Crystal; Space group; System; experiment; Functional; Theoretical band gap E_g [eV]
CuGaO2; R3m; at 6 GPa; CuGaO2 (phase not stated) at ambient pressure: optical gap = 3.6 eV (direct absorption edge, at F and L points); r2SCAN+D4; 0.00
1T-hafnium disulphide; -; +3% biaxial strain in (0001), no Poisson relaxation; unstrained HfS2 (P-3m1): band gap = 2.0 eV (indirect); GW (G0W0 from PBE); 2.10
SnSi5C6; P3m1, trigonal; +2.25% biaxial strain in (0001), no Poisson relaxation; -; GGA-PBE; 0.99
wurtzite cadmium(II) oxide; P6_3mc, hexagonal; -; CdO (Fm-3m): optical gap = 2.3 eV; PBE+D3; 0.00
WGeSi; Cmcm, orthorhombic; -1.6% uniaxial deformation along [100]; -; GGA-PBE; 0.00
Hf2SrCaO6; P4/mmm, tetragonal; at 5 GPa; -; optB88-vdW; 3.82
CdPSe3; R-3, rhombohedral; +1% (0001) biaxial strain; unstrained CdPSe3 (R-3): band gap = 2.29 eV; DFT-LDA; 0.85
GeS2 (germanium(IV) sulfide); P4_2/nmc, tetragonal; -1.5% (001) biaxial strain; unstrained GeS2 (phase not stated): band gap = 3.4 eV; GW (G0W0 from PBE); 2.32
CSiO4; C222_1, orthorhombic; -; -; PBE+D3(BJ); 6.26
SeO2 (selenium(IV) oxide); P4_12_12, tetragonal; -; -; PBE0@PBE; 4.34
Zn3CdSe2Te2; Pm, monoclinic; -; -; HSE; 1.53
Ge3Si3N8; P-6, hexagonal; -; -; PBE0; 5.42
Al4In4As7Sb; Pm, monoclinic; -0.5% (001) biaxial strain; -; HSE06@PBE; 0.92
V3Al3N8; R-3m, rhombohedral; -; -; HSE; 1.22
Ga2InN3; I-4m2, tetragonal; -; -; PBE0@PBE; 2.42
wurtzite zinc sulphide; -; starting from the wurtzite structure; band gap = 3.91 eV (2H, 2 K, gap at Gamma); r²SCAN; 2.78
Nb2TaSbO10; Pm, monoclinic; -; -; optB86b-vdW; 1.38
CdAs2 (cadmium diarsenide); I4_122, tetragonal; +1% (001) biaxial strain; unstrained CdAs2 (I4122): band gap = 1.0 eV (298 K); B3LYP; 1.12
HfCl4 (hafnium tetrachloride); P2/c, monoclinic; -; -; DFT-LDA; 3.75
Pd2CoFeB4; Pm, monoclinic; -; -; r²SCAN; 0.00
GaN5O14; I-4, tetragonal; +4.5% (001) biaxial strain; -; r²SCAN; 1.85
wurtzite gallium(III) phosphide; -; +1.6% biaxial strain in (10-10), no Poisson relaxation; GaP (P63mc): band gap = 2.19 eV (nanostructure, film, 10 K, photoluminescence excitation); GW (G0W0 from PBE); 1.92
Sr2TiNbO6; P4/mmm; +1.6% biaxial strain in the (110) plane, other dimensions held; -; WC; 0.00
NiCo2S4 (nickel cobalt sulfide); C2/m, monoclinic; -; NiCo2S4 (spinel, Fd-3m): band gap = 0 eV (metallic, no gap); r2SCAN+rVV10; 0.00
In2O3 (indium(III) oxide); P-3m1, trigonal; -; In2O3 (bixbyite, Ia-3): optical gap = 3.71 eV; HSE; 2.19
TaLi2O2; P-3m1, trigonal; sheared by +4.5% between the [010] and [100] axes; -; vdW-DF-cx; 0.00
MoW3Se6Te2; P3m1, trigonal; -0.75% (0001) biaxial strain; -; GLLB-SC; 0.99
Rb2PbSnI6; P4/mmm; on the lattice of Cs2PbSnI6; -; GGA-PBE; 0.87
AlScY2O6; P-6m2, hexagonal; +1% biaxial strain in (0001), no Poisson relaxation; -; HSEsol; 4.82
InMgGe; F-43m, cubic; -; -; GGA-PBE; 0.00
MoTa3Se8; -; two-dimensional crystal; -; r²SCAN; 0.00
PdCuSn8; C222; -1.2% uniaxial strain along [100]; -; PW91; 0.00